First-principles data

Cu4CdZnO8 (space group I-4) | HSEsol | theoretical Eg (direct) 1.86 eV | density ρ 6.76 g/cm^3 | E_hull (compound itself excluded from the hull) 139 meV atom⁻¹
α-YDS (space group P-1) | r2SCAN, quasi-harmonic to first order | average linear CTE at 300 K (r2SCAN) 5.6 ×10⁻⁶ K⁻¹ | average linear thermal expansion coefficient from 300 to 1000 K calculated with r2SCAN 6.9 ×10⁻⁶ K⁻¹ | average Grüneisen parameter at 300 K (r2SCAN) 0.94 | αV BT (300 K, r²SCAN) 2.21 MPa/K; vs lab value: Y2Si2O7 (C2/m): linear thermal expansion coefficient 4.73 10⁻⁶/K (powder, 298.15 to 1773.15 K, high-temperature X-ray diffraction)
tetragonal Al2GeSb4Zn (space group I-4) | HSE06 | theoretical Eg (direct) 0.83 eV
orthorhombic GaCrF6 (gallium chromium fluoride) (space group Imma) | r2SCAN+U | mean atomic volume 16.2 A^3/atom